crystal & space group & system & method & theoretical bandgap energy [eV] & experiment \\
\hline
In$_{4}$Al$_{3}$NAs$_{6}$ & R3m & fixed Ga$_{4}$Al$_{3}$NAs$_{6}$ cell & WC & 0.00 & - \\
Mg4Sc6HfZr & I4/mmm & -1% biaxial strain in the (001) plane & r²SCAN & 0.00 & - \\
C$_{3}$H$_{7}$NO$_{2}$ & P-1 & at 2 GPa & LC-ωPBE & 13.41 & - \\
NiIrSn$_{8}$ & C222 & - & GGA-PBEsol & 0.00 & - \\
anti-NiAs-type NbN & - & uniaxial strain ∥ [11-20]: +1.5% & optPBE-vdW & 0.00 & unstrained NbN (Fm-3m): band gap 0 eV (a metal, no gap) \\
Ne & Im-3m & under biaxial strain of +2% in the (001) plane & HSE06+D3 & 14.69 & unstrained Ne (solid, Fm-3m): band gap 21.69 eV (0 K) \\
LaRuGeSi & P2$_{1}$/m & - & GGA-PBEsol & 0.00 & - \\
SrAgAl & P-62m & fixed SrAgIn cell & HSE12s & 0.00 & - \\
CdGeCl$_{6}$ & R-3 & - & optB86b-vdW & 1.62 & - \\
Cu$_{2}$ZnSnS$_{4}$ & Fmm2 & - & evGW0@r²SCAN & 0.65 & - \\
PbZnSbF & P4/nmm & - & PBEsol+SOC & 0.00 & - \\
InGaS3 & P61 & -1% biaxial strain in the (0001) plane & HSE & 3.27 & unstrained InGaS3 (P61): band gap 2.73 eV (imaging spectroscopic ellipsometry) \\
C$_{8}$H$_{4}$N$_{2}$ & P2$_{1}$/c & - & evGW@r²SCAN & 6.55 & - \\
Co$_{4}$NiAl$_{3}$ & P4mm & under +2.25% shear between [001] and [100] & GGA-PBEsol & 0.00 & - \\
VMoAlGe$_{3}$ & Cm & - & HSE & 0.00 & - \\
Hg$_{2}$Cd$_{3}$Se$_{3}$Te$_{2}$ & R3m & - & revTPSS & 0.00 & - \\
Al2PbZrO6 & R3 & - & GGA-PBEsol & 3.12 & - \\
Li3CeSb2 & P-3m1 & +2.4% shear strain between [11-20] and [1-100] & B1WC & 0.50 & - \\
Pt$_{3}$Si & C2/m & +1.5% (001) biaxial strain, out-of-plane dimension fixed & HSEsol & 0.00 & - \\
TaAs2 & C2/m & -1% biaxial strain in the (001) plane & MS-B86bl & 0.00 & - \\
NbMoRu2Co4 & Cmmm & - & GGA-PBEsol & 0.00 & - \\
Ti2Cu3 & P4/nmm & +3.6% biaxial strain in the (001) plane, other dimensions held & PBEsol+DMFT & 0.00 & - \\
Mg$_{4}$Co$_{8}$Al$_{3}$Si & Pm-3m & - & HSE & 0.00 & - \\
CSi$_{5}$ & C222 & under biaxial strain of +1.5% in the (010) plane & MS0 & 0.53 & - \\